{"compound": "CdHg4Se2Te3", "space_group": "R3m", "method": "PBE0", "theoretical minimum vertical band gap [eV]": 0.417}
{"compound": "Pb₃Zn₂HgTe₆", "space_group": "C2/m, No. 12", "system": "with the lattice vectors of Pb₃Sn₂HgTe₆", "method": "HSEsol", "DOS within ~0.4 eV of E_F [states/eV per atom]": 0.141}
{"compound": "HfTa₄NbC₆", "space_group": "P3m1, No. 156", "method": "HSE06 hybrid DFT", "remark": "doubtful: it includes the strain energy of another functional's geometry", "ΔE_f [eV per atom]": -0.80}
{"compound": "SrCaCl2Br2", "space_group": "P-1", "method": "SCAN", "theoretical electronic band gap [eV]": 5.63}
{"compound": "rutile-type magnesium hydride", "system": "at 1.5 GPa", "method": "GGA-PBEsol", "incompressibility [GPa]": 57, "expt.": "MgH2 (P42/mnm) at ambient pressure: bulk modulus = 43 GPa (give or take 2, at room temperature)"}
{"compound": "ferroelectric orthorhombic hafnium dioxide", "system": "+3.6% shear deformation between [100] and [010]", "method": "HSE06+BSE", "lowest direct exciton binding energy [eV]": 0.587, "first bright exciton energy E_X [eV]": 5.657, "589 nm refractive index with excitonic contributions included": 2.255, "expt.": "unstrained HfO2 (phase not stated): refractive index = 2.122 (at 589 nm)"}
{"compound": "MgZnCd₅O₇", "space_group": "Cm, No. 8", "method": "r2SCAN meta-GGA", "mass density [g/cc]": 6.101, "mean NN distance [angstrom]": 2.065, "unit cell dimension a [angstrom]": 24.95, "unit-cell parameter b [angstrom]": 3.440, "length of lattice vector c [angstrom]": 4.940, "lattice angle β of the conventional cell [deg]": 101.4}
{"compound": "NiPt₅Cu₄Ga₂", "space_group": "C2/m, No. 12", "system": "at 8 GPa", "method": "optB86b-vdW", "DOS within ~0.4 eV of E_F [states/eV per atom]": 0.421}
{"compound": "Hf₂SnTiO₈", "space_group": "Cmm2, No. 35", "method": "revPBE0", "theoretical minimum vertical band gap [eV]": 4.880}
{"compound": "HfGaAl", "space_group": "Pmma, No. 51", "method": "HISS", "theoretical electronic band gap [eV]": 0.00}
{"compound": "ordered Sc₀.₂Al₀.₈N", "space_group": "I4̄m2, No. 119", "method": "MACE-MPA-0 (machine-learned potential)", "ΔE_f [eV per atom]": -1.43}
{"compound": "Sc₂SnSe", "space_group": "R3̄m, No. 166", "method": "GGA-PBEsol", "lowest zone-centre optic mode frequency (negative when imaginary) [cm-1]": 105.2}